Simulation summary

DFT (PBEsol) run on Zr2Pd2LiAg (Amm2) (remark: without LO-TO splitting) finished: highest zone-center phonon frequency = 455 cm⁻¹
vdW-DF3-opt2 run on monoclinic Cs2Te5 (C2/m, no. 12) finished: formation energy = -0.60 eV per atom
rVV10 run on tetragonal Hf2Zr3Zn (P4/mmm, no. 123) finished: formation energy = -0.07 eV per atom
DFT (r2SCAN) run on tetragonal Na2TlNbO4 (I-42m, no. 121) finished: hole mass (harmonic mean over directions) = 2.128 m_e
MN12-SX run on KPN2 (Fd-3m) finished: calculated smallest direct gap = 3.755 eV
DFT (r2SCAN) run on monoclinic K3RbAg2Bi2 (Pm, no. 6) finished: mean electron effective mass = 0.20 electron masses
hybrid DFT (HSE06) run on tetragonal Ga2GeSe (I-42d, no. 122), at 2 gigapascals finished: calculated smallest direct gap = 1.320 eV
r2SCAN+D3(BJ)-ATM run on hexagonal TiS2 (titanium disulfide) (P6_3mc, no. 186) finished: volume = 19.6 Å³ per atom [observed: TiS2 (C2/m): volume = 39.12 Å³/atom (diffraction)]